Computed values

Within r2SCAN, delafossite AgCrO2 (R-3m) is found to have a rigidity modulus of 46 GPa and a modulus of elasticity of 127 GPa.
MgAs2O6 (P-31m) was studied in r2SCAN, where its rigidity modulus equals 91 GPa and its modulus of elasticity equals 228 GPa.
Within r2SCAN, LaCdPO (P4/nmm) is found to have a rigidity modulus of 37 GPa and a modulus of elasticity of 96 GPa.
Within r2SCAN, zircon-type lutetium orthovanadate is found to have a rigidity modulus of 58 GPa and a modulus of elasticity of 155 GPa.
Within r2SCAN+rVV10, Bi4CuSnIr7Se11 (R3) is found to have a rigidity modulus of 73 GPa and a modulus of elasticity of 185 GPa.
Y3CP (C2/m) was studied in r2SCAN, where its rigidity modulus equals 47 GPa and its modulus of elasticity equals 116 GPa.
Within r2SCAN+rVV10, CrWS4 (P-6m2) is found to have a rigidity modulus of 36 GPa and a modulus of elasticity of 87 GPa.
PbTe (lead telluride) (P6_3/mmc) was studied in r2SCAN+rVV10, where its rigidity modulus equals 25 GPa and its modulus of elasticity equals 62 GPa. Measurements on PbTe (Fm-3m) find a shear modulus of 23.1 GPa. Measurements on PbTe (rock salt, Fm-3m) find a Young's modulus of 54.1 GPa (ultrasonic sound velocity).